Simulation summary

- Fe4Rh5Au (space group P4/mmm): DFT-r2SCAN V/N 13.9 Å³ per atom
- C10H10CuN6O6 (space group P-1): r2SCAN+rVV10 V/N 10.5 Å³ per atom
- triclinic C₁₈H₁₆CdN₁₄O₂ (space group P-1, #2): r2SCAN+rVV10 V/N 9.4 Å³ per atom
- monoclinic Tl₃Bi₂MnSe₆ (space group C2/m, #12): r2SCAN+rVV10 V/N 27.3 Å³ per atom
- rhombohedral BaSrPtSi (space group R3m, #160): r2SCAN+rVV10 V/N 34.0 Å³ per atom
- cubic Sr₂FeTaO₆ (space group Fm-3m, #225): r2SCAN+U V/N 12.6 Å³ per atom; vs measured: Sr2FeTaO6 (P21/c): volume 12.57 Å³/atom (diffraction)
- monoclinic Ni₆Rh₂Zn (space group C2/m, #12): DFT-r2SCAN V/N 11.6 Å³ per atom
- rhombohedral U₄PuO₁₀ (space group R-3m, #166): r2SCAN+U V/N 13.6 Å³ per atom
- triclinic C₁₅H₁₄N₄O₅ (space group P-1, #2): r2SCAN+rVV10 V/N 9.2 Å³ per atom
- tetragonal ordered MgIn₀.₈Ga₀.₂ (space group P4/mmm, #123): DFT-r2SCAN V/N 21.9 Å³ per atom
- tetragonal Ni₂CuSb (space group I4/mmm, #139): DFT-r2SCAN V/N 13.0 Å³ per atom
- orthorhombic TiCu₆Be₆ (space group Immm, #71): DFT-r2SCAN V/N 10.1 Å³ per atom